First-principles data

crystal  space group  method  result  experimental value
yttrium nickel borocarbide (YNi₂B₂C)  I4/mmm, #139  PBEsol  length of lattice vector a 3.503 Å; lattice constant c 10.319 Å  a = 3.53, c = 10.57 Å (body-centered tetragonal, single crystal, x-ray diffraction)
L12 TiRh₃  -  PBE+D3  length of lattice vector a 3.807 Å  a = 3.815 Å (77.5 to 80 at% Rh, annealed 600 to 1630 C)
zinc tantalate (ZnTa₂O₆)  P4₂/mnm, #136  HSE06+D3  length of lattice vector a 4.712 Å; lattice constant c 9.150 Å  -
La₃LuSe₆  Pnnm, #58  PBE0  length of lattice vector a 14.728 Å; unit-cell edge length b 17.734 Å; lattice constant c 4.179 Å  a = 14.62, b = 17.574, c = 4.154 Å (193 K, diffraction, on the paper's own axes)
K2ReH9  P-62m  B3LYP  length of lattice vector a 9.665 Å; lattice constant c 5.662 Å  a = 9.599, c = 5.549 Å (diffraction)
iridium sesquisulfide (Ir₂S₃)  Pbcn, #60  revPBE  length of lattice vector a 8.567 Å; unit-cell edge length b 6.083 Å; lattice constant c 6.216 Å  -
cubic lanthana  -  PBEsol  length of lattice vector a 11.281 Å  a = 11.42 Å
wolframite indium tantalate  P2/c, #13  optB86b-vdW  length of lattice vector a 4.854 Å; unit-cell edge length b 5.830 Å; lattice constant c 5.188 Å; angle between the a and c axes 91.28 deg  a = 4.826, b = 5.775, c = 5.155 Å (wolframite, powder XRD, on the paper's own axes)
211 MAX phase Ti₂AlC  -  HSEsol  length of lattice vector a 3.025 Å; lattice constant c 13.597 Å  a = 3.04, c = 13.6 Å (MAX phase)
hexagonal YAlO3  P63/mmc  r2SCANh  length of lattice vector a 3.450 Å; lattice constant c 11.333 Å  a = 3.68, c = 10.52 Å ((1,0)-type)
Mn2SiO4  Pnma  r2SCANh  length of lattice vector a 10.531 Å; unit-cell edge length b 6.244 Å; lattice constant c 4.885 Å  a = 10.599, b = 6.253, c = 4.901 Å (neutron powder diffraction, on the paper's own axes)
CsCl-type TiRu  -  LAK  length of lattice vector a 3.105 Å  a = 3.06 Å
half-Heusler HoNiSb  -  r2SCAN  length of lattice vector a 6.290 Å  a = 6.262 Å (MgAgAs type (half-Heusler))
Li2SiO3  Cmc21  LAK  length of lattice vector a 9.355 Å; unit-cell edge length b 5.379 Å; lattice constant c 4.687 Å  a = 9.36, b = 5.395, c = 4.675 Å (diffraction, on the paper's own axes)
La2Zr2O7  Fd-3m  HSE06  length of lattice vector a 10.783 Å  a = 10.819 Å (powder XRD)
RuO2  P42/mnm  vdW-DF-cx  length of lattice vector a 4.476 Å; lattice constant c 3.106 Å  a = 4.49, c = 3.106 Å